DFT results

r2SCANh predicts that CaMgS<sub>2</sub> [P2/m, #10] has an average volume per atom of 23.1 Å^3/atom.
r²SCAN gives lanthanum yttrium sulfide (LaYS<sub>3</sub>) [Fddd, #70] an average volume per atom of 28.6 Å^3/atom.
r2SCAN fit to orders, Monte Carlo gives NiFeVO5 [C2/c] (transition: Néel) a Néel temperature from energy mapping of 347 K.
r2SCAN+U predicts that AgCoF<sub>3</sub> [Cmmm, #65] has a computed min. direct gap of 1.92 eV.
HSE06 gives lithium metaphosphate (LiPO<sub>3</sub>) [Cc, #9] a computed band gap E<sub>g</sub> of 7.64 eV.
r2SCAN+U gives La<sub>3</sub>FeO<sub>6</sub> [Cmc2<sub>1</sub>, #36] a crystal density of 5.94 g/cm^3 and an E<sub>hull</sub> (compound itself excluded from the hull) of 10 meV/atom.
r²SCAN gives BaMo<sub>3</sub>S<sub>3</sub> [P6<sub>3</sub>/m, #176] a crystal density of 5.97 g/cm^3, an E<sub>hull</sub> (compound itself excluded from the hull) of 71 meV/atom, a cohesive energy (E<sub>coh</sub>) of 5.05 eV atom⁻¹ and a density of states at the Fermi energy of 0.31 per eV per atom.
PET-MAD corrected by r2SCAN, by classical dynamics at 300 K gives LiGaSi<sub>2</sub>O<sub>6</sub> [Ibam, #72] (temperature: 1200) a coefficient of linear thermal expansion (CLTE) at 300 K from MD simulations using a DFT-corrected machine-learning potential of 6.3 10⁻⁶/K.
r²SCAN predicts that VO2 [P4/nmm] has a maximum local magnetic moment of 0.66 μ_B, a saturation magnetization of 0.00 T and a magnetic energy difference ΔE = E<sub>other</sub> − E<sub>FM</sub> (lowest-energy other order) of -43.1 meV per magnetic atom.
r2SCAN+rVV10 gives Rb<sub>2</sub>Tl<sub>8</sub>S<sub>5</sub> [P1, #1] a crystal density of 7.24 g/cm^3 and a cohesive energy (E<sub>coh</sub>) of 2.97 eV atom⁻¹.
GGA-PBE predicts that Nb<sub>3</sub>Ni<sub>4</sub>Sb<sub>4</sub> [P-43m, #215] has an average volume per atom of 19.3 Å^3/atom.
r²SCAN predicts that Na<sub>3</sub>Co<sub>3</sub>Ge<sub>2</sub>O<sub>10</sub> [C2/m, #12] has a G of 58 GPa and an elastic modulus of 148 GPa.
r2SCAN+U gives CsCoFeO4 [I-4] a crystal density of 3.72 g/cm^3 and an E<sub>hull</sub> (compound itself excluded from the hull) of 68 meV/atom.
r²SCAN gives Cs<sub>2</sub>Ca<sub>3</sub>Ge<sub>8</sub> [R-3, #148] a ΔH<sub>f</sub> of -0.40 eV atom⁻¹.
r2SCAN+rVV10 gives BiCmBr<sub>6</sub> [P2<sub>1</sub>/m, #11] an average volume per atom of 29.5 Å^3/atom.
r²SCAN predicts that BiIrSe [P2<sub>1</sub>/c, #14] has a ΔH<sub>f</sub> of -0.03 eV atom⁻¹.
r²SCAN predicts that Pt<sub>9</sub>Pb [I4/mmm, #139] has a crystal density of 20.33 g/cm^3, an E<sub>hull</sub> (compound itself excluded from the hull) of 37 meV/atom, a cohesive energy (E<sub>coh</sub>) of 5.42 eV atom⁻¹ and a density of states at the Fermi energy of 1.18 per eV per atom.
r²SCAN gives Cs2PdH2 [I4/mmm] a total magnetic moment per atom of 0.00 μB/atom.
r²SCAN gives RaBaTi<sub>2</sub>S<sub>6</sub> [P3m1, #156] a crystal density of 4.53 g/cm^3, an E<sub>hull</sub> (compound itself excluded from the hull) of 7 meV/atom and a cohesive energy (E<sub>coh</sub>) of 5.00 eV atom⁻¹.
HSE06 predicts that thorium nitride fluoride (ThNF) [P4/nmm, #129] has a computed min. direct gap of 4.32 eV. Experimentally, ThNF (R-3m) has a band gap of 3.0 eV (approximate experimental value).
r²SCAN predicts that Rb<sub>2</sub>AgNbS<sub>4</sub> [Fddd, #70] has a ΔH<sub>f</sub> of -1.18 eV atom⁻¹.
r²SCAN gives Ti2NiSb6 [I4/m] a crystal density of 7.71 g/cm^3, a cohesive energy (E<sub>coh</sub>) of 3.43 eV atom⁻¹ and a density of states at the Fermi energy of 0.59 per eV per atom.
r²SCAN predicts that AgCdAs [F-43m, #216] has a crystal density of 7.42 g/cm^3, a cohesive energy (E<sub>coh</sub>) of 2.31 eV atom⁻¹ and a density of states at the Fermi energy of 0.081 per eV per atom.
GGA-PBE predicts that KAuS [Cmcm] has a crystal density of 4.98 g/cm^3, an E<sub>hull</sub> (compound itself excluded from the hull) of 10 meV/atom and a cohesive energy (E<sub>coh</sub>) of 3.11 eV atom⁻¹.